First-principles data

Calculations on trigonal ordered Mg0.5Zn0.5Se in P3m1, trigonal (P3m1 ordered phase, 50% dissimilar pairs) with LDA yield a length of lattice vector a of 4.041 Å, a c-axis lattice parameter of 26.62 Å, a density ρ of 4.370 g/cm^3 and a mean distance to the closest neighbouring atom of 2.449 Å. Calculations on hexagonal AlB2 in P6/mmm, hexagonal with r2SCAN (remark: without LO-TO splitting) yield an ω_max(Γ) of 1005 cm^-1. As measured, it has a highest zone-centre phonon of 980 cm⁻¹ (hexagonal AlB2-type, Raman scattering). Calculations on hexagonal Nb2CO in P-6m2, hexagonal with PBE yield a length of lattice vector a of 2.987 Å, a c-axis lattice parameter of 5.886 Å, a density ρ of 7.807 g/cm^3, a mean distance to the closest neighbouring atom of 2.251 Å, a shortest O–neighbor distance in the first coordination shell of 2.301 Å and a longest O–X distance (X = first-shell neighbor) of 2.301 Å. Calculations on cubic BaZrO3 in Pm-3m (+1.2% biaxial strain in the (110) plane) with GW (G0W0 from PBE) yield a calculated VBM–CBM gap of 4.4 eV. Measurements on unstrained BaZrO3 (Pm-3m) find a band gap of 4.93 eV (powder, diffuse reflectance). Calculations on rhombohedral CoFe in R-3m, rhombohedral with LDA yield a magnetic moment of 0.0 μ_B/atom. Experimentally, CoFe (Pm-3m) has a saturation moment per atom of 2.5 μB (0 K). Calculations on BaSrHfTiO6 in Pmmm (+0.5% biaxial strain in the (001) plane) with PBE yield a length of lattice vector a of 4.130 Å, a lattice parameter b of 5.793 Å, a c-axis lattice parameter of 5.749 Å, a density ρ of 6.608 g/cm^3, a mean distance to the closest neighbouring atom of 2.186 Å and a shortest Hf–neighbor distance in the first coordination shell of 2.065 Å. Calculations on cubic Pb2CaMoO6 in Fm-3m, cubic (constrained to the Ba2CaMoO6 lattice) with r2SCAN yield a calculated minimum direct energy gap of 2.015 eV. With rev-vdW-DF2, we obtain for orthorhombic SnWO5 in Pmma, orthorhombic ((001) in-plane biaxial strain of -2.4%) a mean atomic volume of 15 A^3/atom. Calculations on beta-Si3N4 in P6_3/m, hexagonal (+2% biaxial strain parallel to (0001), zero out-of-plane strain) with GFN1-xTB (tight binding) yield a calculated VBM–CBM gap of 4.4 eV. Experiment gives unstrained Si3N4 (amorphous) a band gap of 5.0 eV (approximate value). With PBE+D3(BJ), we obtain for cubic LuCu2Tl in Fm-3m, cubic a heat of formation of -0.2 eV per atom. Calculations on hexagonal K6ZnS4 in P6_3mc, hexagonal (ε = +1.5% along [11-20], all other strain components zero) with HSE06@PBE yield a calculated minimum direct energy gap of 2.997 eV. Calculations on MgCdZn2O4 in P3m1 with r2SCAN yield a calculated VBM–CBM gap of 0.9 eV.